Calculated properties

We ran GFN1-xTB (tight binding) on fluorite-type CoSi2 [Fm-3m, no. 225] (under uniaxial strain of +1.2% in the [111] direction) and found that its volume is 14 Å³/atom. Experiment gives unstrained CoSi2 (Fm-3m) a volume of 12.87 Å³/atom (diffraction).